formula & symmetry & case & experimental value & theory & remark & result \\
\hline
CdRb$_{2}$O$_{2}$ & I4/mmm & - & - & GGA-PBEsol & - & elastic-constant Debye temperature T$_{D}$ 190.7 K \\
chalcopyrite copper gallium sulfide & - & - & volume 18.75 Å³/atom (diffraction) & SCAN+rVV10 & - & cell volume per atom 18.3 Å³/atom \\
PtMo$_{3}$Hf$_{2}$ & R$\bar{3}$m & - & - & WC & doubtful: it includes the strain energy of another functional's geometry & ΔH$_{f}$ -0.35 eV atom⁻¹ \\
Zr2PtIrSi2 & Pmn21 & - & - & GGA-PBEsol & - & ΔH$_{f}$ -1.21 eV atom⁻¹ \\
Zn4SeS2Te & Cm & +3.6% uniaxial strain along [100] & - & Stillinger-Weber (force field) & - & lowest optical phonon frequency at Γ (imaginary shown as negative) 82.96 cm-1 \\
ordered Ga$_{0.5}$Al$_{1.5}$NP & Cmm2 & - & - & MN15-L & - & electronic density of states near the Fermi level (within about 0.2 eV) 0.064 states/eV per atom \\
indium germanate (In$_{2}$Ge$_{2}$O$_{7}$) & C2/m & on the lattice of Y2Ge2O7 & - & r2SCAN+D3(BJ) & - & lowest optical phonon frequency at Γ (imaginary shown as negative) 66.26 cm-1; average ε$_{∞}$ 3.780; mean long-wavelength refractive index 1.944 \\
Ga$_{6}$Se$_{5}$S & P3m1 & at 3 GPa & - & HSE06+D3(BJ) & - & lowest optical phonon frequency at Γ (imaginary shown as negative) 27.34 cm-1 \\
TlLiMg$_{2}$Se$_{4}$ & Cm & - & - & GGA-PBEsol & - & transverse acoustic velocity v$_{T}$ in polycrystalline form 1.702 km s⁻¹; elastic-constant Debye temperature T$_{D}$ 191.1 K \\
ordered Cd$_{0.75}$Hg$_{0.25}$S$_{0.5}$Te$_{0.5}$ & P3m1 & +2% uniaxial strain along [0001] & - & DFT-LDA & - & calculated band gap 0.00 eV \\
ordered Zn$_{0.75}$Hg$_{0.25}$S$_{0.75}$Te$_{0.25}$ & Pmm2 & on the lattice of Cd3HgS3Te & - & DFT-LDA & - & calculated band gap 0.00 eV \\
Pb3Se4 & C2/m & on the lattice of Sn3Se4 & - & AM05 & - & calculated band gap 0.00 eV \\